TbAg8Al4 (space group I4/mmm), (111) surface
functional: r2SCAN
surface energy σ: 1.17 J/m2

B₁₆BeNi₇O₄₈Sn₈ (space group R3̄, No. 148)
functional: r2SCAN+U
remark: the magnetic order is undecided
net spin moment: 0.03 μB per atom

Zr3GeO8 (space group I-42m)
functional: DD-RSH-CAM with spin-orbit coupling
computed Eg: 6.74 eV

Ag₂BGaSe₄ (space group I4̄, No. 82)
functional: HSE06
K_HSE06: 64 GPa
HSE06 shear modulus G: 21 GPa
elastic modulus E at the HSE06 level: 57 GPa

Ru₅Si₃ (space group Pbam, No. 55), (001) surface
functional: r2SCAN
surface energy σ: 2.27 J/m2

ZrW2O8 (space group P213)
functional: r2SCAN+rVV10
energy separation to the next conduction band at the CBM: 0.02 eV
minimum splitting between the top two valence bands near the VBM: 0.00 eV
mh* along the lightest direction: 7.14 m_e
hole effective mass in the heaviest direction: 7.14 m_e
splitting between the spin-up and spin-down valence band maxima: 0.00 eV
energy separation to the next band at the valence band maximum: 0.00 eV

In₂SnTe (space group I4̄2d, No. 122)
functional: r2SCAN
enthalpy of formation: -0.24 eV atom⁻¹

Cu₂Ni₃Se₈ (space group C2/m, No. 12)
functional: r2SCAN+rVV10
enthalpy of formation: -0.26 eV atom⁻¹

Cd3ZnSe4 (space group I-42m), (102) surface
functional: r2SCAN+rVV10
ionization energy: 5.95 eV

CaCu₂O₂ (space group I4₁/amd, No. 141), neutral oxygen vacancy
functional: r2SCAN
change in total cell magnetization due to one vacancy: 0.00 Bohr magnetons

Ba₂O₆SrTe (space group Fm3̄m, No. 225), (110) surface
functional: r2SCAN
surface energy σ: 1.13 J/m2

Ge₃In₂Mg₃ (space group Pnma, No. 62), (100) surface
functional: r2SCAN
surface energy σ: 0.56 J/m2

Au₁₁SrTl (space group C2/m, No. 12)
functional: r2SCAN
net spin moment: 0.00 μB per atom

InS₃Sn (space group P3̄1m, No. 162)
functional: r2SCAN+rVV10
net spin moment: 0.00 μB per atom

GeNi₉Sr₂ (space group Cmmm, No. 65)
functional: r2SCAN
shear modulus: 59 GPa
E: 152 GPa

Ag₇NaNb₄O₂₄Ta₄ (space group I4mm, No. 107), (100) surface
functional: r2SCAN
remark: may be polar
surface energy σ: 1.14 J/m2

Sc27(CN)N26 (space group I4mm)
functional: r2SCAN
computed Eg: 0.00 eV

Cs₁₂Hg₁₁Sb₁₂Se₃₆Sr (space group Cm, No. 8), (311̄) surface
functional: r2SCAN
remark: perhaps lowered by a distortion
surface energy σ: 0.20 J/m2

C₄GaTi₃ (space group Pm3̄m, No. 221), (221) surface
functional: r2SCAN
surface energy σ: 1.37 J/m2

Sc2BiO (space group P4/nmm), pH: 7
functional: a Pourbaix diagram (r2SCAN+rVV10, with tabulated energies of ions and oxides)
thermodynamic driving force for aqueous decomposition at pH 7 and a potential of 1.23 V: 3.38 eV atom⁻¹
fraction of non-O, non-H atoms dissolved or released as gas at pH 7 and 1.23 V: 0.00 %
volume of O-bearing solid corrosion products normalized to the volume of material consumed (pH 7, 1.23 V): 1.4

CaPPd₃ (space group P4/nmm, No. 129)
functional: r2SCAN
volume per atom: 17.6 Å^3/atom

AgTi₂ (space group I4/mmm, No. 139)
functional: r2SCAN
shear modulus: 49 GPa
E: 130 GPa

CuZn2AlS4 (space group I-4)
functional: r2SCAN
enthalpy of formation: -0.98 eV atom⁻¹

CdGa₃Sr (space group I4̄m2, No. 119)
functional: r2SCAN+rVV10
enthalpy of formation: -0.44 eV atom⁻¹